Simulation summary

CsCl-type zirconium cobalt by revPBE → volume 16.6 Å^3/atom; vs experimental value: volume 16.29 Å³/atom (diffraction)
hexagonal rhenium tetraboride (ReB4) [P6_3/mmc] by DFT (PBEsol) → volume 7.9 Å^3/atom